DFT results

Formula	Symmetry	Case	Method	Volume [Å³/atom]	experimental value
baddeleyite TiO2	-	ε_biax = -1.5% in the (001) plane	DFT (PBEsol)	9.4	unstrained TiO2 (P21/c): volume 8.68 Å³/atom (diffraction)
ZnK2RbCsP2	R3m, No. 160	-	HSE06 hybrid DFT	38.3	-